When VB [Fm-3m] is calculated with SevenNet-0 (machine-learned potential), the formation energy is -0.4 eV/atom. Experiment gives VB (Cmcm) a formation enthalpy of -33.1 kcal/mol (298 K).
When orthorhombic VTiSi₄ [F222] is calculated with MACE-MPA-0 (machine-learned potential), the formation energy is -0.5 eV/atom.
When cubic Zr₂YNaO₆ [Fm3̄m] is calculated with revPBE (remark: doubtful: it includes the strain energy of another functional's geometry), the formation energy is -2.8 eV/atom.
When cubic FeTa₄Te₄Se₄ [F4̄3m] is calculated with r2SCAN (remark: not the ground state), the formation energy is -0.6 eV/atom.
We ran PBE+D3(BJ) on rhombohedral HgCaI₃ [R3c] (remark: doubtful: it includes the strain energy of another functional's geometry) and found that its formation energy is -1.3 eV/atom.
We ran PBE+D4 on orthorhombic Li₂HOI [Pnma] (remark: doubtful: it includes the strain energy of another functional's geometry) and found that its formation energy is -1.6 eV/atom.
We ran PBE on trigonal ordered Hf₀.₅Zr₀.₅N [P3m1] and found that its formation energy is -1.8 eV/atom.
We ran PBEsol on tetragonal yttrium orthotantalate (YTaO₄) [P4̄m2] and found that its formation energy is -3.1 eV/atom. In the lab, YTaO4 (M' monoclinic, P2/c) shows a formation enthalpy of -2067 kJ/mol (powder, 298 K, oxide melt solution calorimetry with literature oxide enthalpies).
We ran PET-MAD-S 1.6+D3(BJ) (machine-learned potential) on orthorhombic ordered Mg₀.₃₇₅Cd₀.₆₂₅Te [Amm2] (Amm2 ordering, 54% unlike pairs) and found that its formation energy is -0.7 eV/atom.
We ran PBE on Sc3InAlN5 [Imm2] and found that its formation energy is -1.2 eV/atom.
When hexagonal Hf₃B₂ [P6₃/mmc] is calculated with r2SCAN+SOC (remark: doubtful: it includes the strain energy of another functional's geometry), the formation energy is -0.3 eV/atom.
We ran PET-OMat-S (machine-learned potential) on tetragonal Ga₂S₂Te [I4₁md] and found that its formation energy is -0.6 eV/atom.
We ran LAK on orthorhombic ordered W₂Si₀.₅Ge₂.₅ [Imm2] (remark: doubtful: it includes the strain energy of another functional's geometry) and found that its formation energy is 1.0 eV/atom.
When orthorhombic AlB₂N₃ [Fmm2] is calculated with r2SCAN+rVV10 (remark: doubtful: it includes the strain energy of another functional's geometry), the formation energy is -1.1 eV/atom.
When orthorhombic ordered In₀.₆₂₅Ga₀.₃₇₅ [Pmmm] is calculated with PBE (remark: doubtful: it includes the strain energy of another functional's geometry), the formation energy is 0.0 eV/atom.
When monoclinic NbInP₂Br₂ [P2/m] is calculated with PBE+D3(BJ), the formation energy is -0.2 eV/atom.
We ran LDA on In2PN [P-4m2] and found that its formation energy is -0.1 eV/atom.
When CoCrGe2 [P21] is calculated with vdW-DF2 (remark: doubtful: it includes the strain energy of another functional's geometry), the formation energy is 0.4 eV/atom.
When orthorhombic lithium fluoroborate (LiBF₄) [Cmcm] is calculated with PET-MAD-S 1.6 (machine-learned potential) (remark: doubtful: it relaxed to a cell whose proportions differ from the given one's by over 8%), the formation energy is -3.2 eV/atom. In the lab, LiBF4 (P3121) shows a formation enthalpy of -1838.4 kJ/mol (298 K).
When rhombohedral Hg₅SSe₂Te₂ [R3m] is calculated with SevenNet-l3i5 (machine-learned potential), the formation energy is -0.2 eV/atom.
When hexagonal vanadium diboride (VB₂) [P6₃/mmc] is calculated with MACE-MPA-0 (machine-learned potential), the formation energy is -0.6 eV/atom. In the lab, VB2 (P6/mmm) shows a formation enthalpy of -203.8 kJ/mol (298.15 K).
When MoSeTe [P-6m2] is calculated with LDA, the formation energy is -0.5 eV/atom.
We ran PBE on Pb3GeSn2 [Cm] and found that its formation energy is 0.2 eV/atom.
We ran PET-OMat-S (machine-learned potential) on cubic iron diantimonide (FeSb₂) [Pa3̄] and found that its formation energy is 0.2 eV/atom. In the lab, FeSb2 (Pnnm) shows a formation enthalpy of -15.1 kJ/mol (298 K).
We ran MACE-MPA-0 (machine-learned potential) on tetragonal NbTaO₅ [I4mm] and found that its formation energy is -2.8 eV/atom.
When CdHgBe2S4 [P3m1] is calculated with optB88-vdW, the formation energy is -0.8 eV/atom.
When ZrWN2 [P-3m1] is calculated with PBE, the formation energy is -0.8 eV/atom.
We ran revTPSS on orthorhombic Sn₃AlBa₄ [Pmm2] (remark: doubtful: it includes the strain energy of another functional's geometry) and found that its formation energy is -0.6 eV/atom.
When tetragonal Ni₂Co₃Mn₃N₂ [P4̄m2] is calculated with optB88-vdW (remark: doubtful: it includes the strain energy of another functional's geometry), the formation energy is -0.1 eV/atom.
When orthorhombic nickel monoarsenide (NiAs) [Cmc2₁] is calculated with revPBE (remark: doubtful), the formation energy is -0.2 eV/atom. In experiments on NiAs (P63/mmc), the formation enthalpy is -73.291 kJ/mol (single crystal, 298.15 K).
We ran PBE on CeCo2GeSi [I4mm] and found that its formation energy is -0.7 eV/atom.
When Pb2ZrRuO6 [Fm-3m] is calculated with RPBE, the formation energy is -1.6 eV/atom.